{"formula": "La4FeCo3Si4", "sg": "I-42m", "xc": "SevenNet-l3i5 (machine-learned potential)", "volume [Å³/atom]": 20}
{"formula": "HfSnSe4", "sg": "Cmmm", "xc": "PET-OMat-S (machine-learned potential)", "volume [Å³/atom]": 28}
{"formula": "SnSi4C", "sg": "P3m1", "case": "-1.6% equibiaxial strain in (0001)", "xc": "DFT-r2SCAN", "volume [Å³/atom]": 18}
{"formula": "Ge5Si3", "sg": "P3m1", "xc": "DFT-PBE", "volume [Å³/atom]": 23}
{"formula": "AlB4N5", "sg": "R3m", "xc": "DFT-PBEsol", "volume [Å³/atom]": 7}
{"formula": "Ga2Al3BAs6", "sg": "P3m1", "xc": "MACE-MPA-0 (machine-learned potential)", "volume [Å³/atom]": 22}
{"formula": "CdHgSe2", "sg": "P3m1", "xc": "Stillinger-Weber (force field)", "volume [Å³/atom]": 28}
{"formula": "TiGe2", "sg": "P6/mmm", "xc": "DFT-PBEsol", "volume [Å³/atom]": 16, "experiment": "TiGe2 (Fddd): volume 15.97 Å³/atom (diffraction)"}